Simulation summary

PET-OMat-S (machine-learned potential) run on ordered Mg0.25Cd0.25Zn0.5 (I-4m2) (remark: without LO-TO splitting) finished: highest-frequency Γ mode without LO–TO splitting = 220 cm-1
AM05 run on Sc4Ga2CN (P-3m1) finished: theoretical bandgap = 0.00 eV
PBEsol+DMFT run on TaAlCo4 (F-43m), keeping the TaNiCo4 lattice finished: theoretical bandgap = 0.00 eV
PET-OMAD-S (machine-learned potential) run on Hf4ZnGeC2 (P-6m2) finished: volume = 15.7 Å³/atom
DFT-PBEsol run on Fe3Si (Fm-3m) finished: density of states within about 0.2 eV of the Fermi energy = 0.893 states/eV per atom, average electron speed at the Fermi level = 2.091 10⁵ m/s, spin polarization near the Fermi level = 11.88 %, largest on-site spin moment = 2.488 μ_B [measured: ordered moment = 1.2 μB (for Fe)]
MACE-MPA-0 (machine-learned potential) run on BaCa2Zn (P4/mmm) finished: volume = 37.5 Å³/atom
DFT (r2SCAN) run on ordered BaSn0.5Ge0.5 (Amm2), biaxially strained by +1.5% in the (001) plane finished: lowest optical-branch frequency at the BZ center (negative for an imaginary mode) = 64.00 cm-1
vdW-DF2 run on CuC4N2H4Cl2 (C2/m), at 6 GPa finished: theoretical bandgap = 0.34 eV
hybrid DFT (HSE06) run on NiSc2S4 (C2/m) (remark: not the ground state) finished: magnetic moment = 0.00 μ_B/atom
DFT (r2SCAN) run on Rb3LuCl6 (R-3) finished: volume = 34.6 Å³/atom
MACE-MPA-0 (machine-learned potential) run on BaFe2Si2N (I4/mmm) finished: incompressibility = 92 GPa
DFT (r2SCAN) run on Si2CN4 (Aea2), biaxially strained by -0.5% in the (001) plane finished: εs = 6.3
DFT-PBEsol run on CaFeS2O8 (C2/m) finished: lowest optical-branch frequency at the BZ center (negative for an imaginary mode) = 35.62 cm-1
DFT (r2SCAN) run on SrSnF6 (R-3) finished: theoretical minimum direct band gap = 6.193 eV
r2SCAN+rVV10 run on HfZrSnS6 (Cm) finished: average bond length from Zr to its 6 closest atoms = 2.571 Å, average bond length from Hf to its 6 closest atoms = 2.549 Å
hybrid DFT (HSE06) run on SrCuSn3 (I4mm) finished: lowest optical-branch frequency at the BZ center (negative for an imaginary mode) = 58.62 cm-1